Simulation summary

Zn3V2O8 (space group Cmce) was studied in r2SCAN+D4, where its incompressibility equals 133 GPa. As measured, Zn3V2O8 (Cmce) has a bulk modulus of 120 GPa (kagome staircase, orthorhombic, XRD under pressure). Within HSE06 with spin-orbit coupling where it matters, at 300 K, GaHg₂AgSe₄ (space group I4̄2m) is found to have a hole density-of-states effective mass (HSE06) of 0.82 m0. A (101̄2) slab of Sn₄Ti₅ (space group P6₃/mcm) was studied in DFT-r2SCAN, where its surface energy γ equals 1.24 J m⁻². Within HSE06+D3, Cu2ZnGeTe4 (space group I-4) is found to have a mean atomic volume of 26.1 A^3/atom. Pd₃₁MnLa₁₆B₃₂C₁₆ (space group I4̄2m) was studied in DFT-PBEsol, where its mean atomic volume equals 13.1 A^3/atom. Sr2YTaO6 (space group P21/c) was studied in G0W0 from r2SCAN, where its theoretical fundamental band gap from G₀W₀ equals 6.17 eV. When it is measured, the optical gap is 4.7 eV (at room temperature, from the onset of optical absorption). The (0001) surface of Hf2PbC (space group P63/mmc) was studied in DFT-r2SCAN, where its F adsorption energy (r2SCAN) equals -3.19 eV. Within PBE0, pyrochlore yttrium digermanate is found to have a theoretical Eg of 6.02 eV. WNbB₂ (space group Amm2) was studied in DFT-r2SCAN, where its volumetric mass density equals 11.44 g/cm3, its energy relative to competing phases equals -11 meV/atom, its cohesive energy equals 7.33 eV/atom and its density of states at the Fermi level equals 0.36 per eV per atom. CdZnTeSe (space group R3m) was studied in r2SCAN+rVV10, where its magnetization M equals 0.00 μB per atom. tripotassium phosphide (space group P6₃/mmc) was studied in the study of doping limits (r2SCAN+rVV10, against HSE06's band edges), where its n-type Fermi-level pinning position below the conduction band edge equals -0.524 eV. Within the study of doping limits (r2SCAN, against HSE06's band edges), Bi₃AgS₅ (space group C2/m) is found to have an n-type Fermi-level pinning position below the conduction band edge of 0.31 eV, a VBM-referenced Fermi energy at the hole-doping limit of 0.43 eV and a larger of the n-type and p-type doping limits of 0.43 eV. Within r2SCAN+rVV10, a (213̄1) slab of InMgGd (space group P6̄2m) is found to have a surface energy γ of 1.24 J m⁻². Within DFT-r2SCAN, Pa₃AuLi₁₂Se₁₆ (space group C2) is found to have a formation energy from the elements of -1.31 eV/atom. The (131) surface of FeCoB (space group Fmmm) was studied in DFT-r2SCAN, where its COOH adsorption energy (r2SCAN) equals -1.48 eV, its HCOO adsorption energy (r2SCAN) equals -1.90 eV and its r2SCAN adsorption energy difference (COOH minus HCOO) equals 0.421 eV. Within DFT-r2SCAN, Nb₈In₇AgF₄₈ (space group R3̄) is found to have a volumetric mass density of 3.55 g/cm3, an energy relative to competing phases of 33 meV/atom and a cohesive energy of 4.73 eV/atom.